Sm2MnTiO6 (P21/c): calculated and measured properties

Volume
- measured: 12.14 Å³/atom (diffraction)
- calculated, PBE+U: 12.47 Å³/atom
- calculated, DFT-r2SCAN: 12.1 Å³/atom
- calculated, r²SCAN+U+rVV10: 12.05 Å³/atom
- calculated, DFT-HSE06: 12.09 Å³/atom
- calculated, r²SCAN+U: 12.17 Å³/atom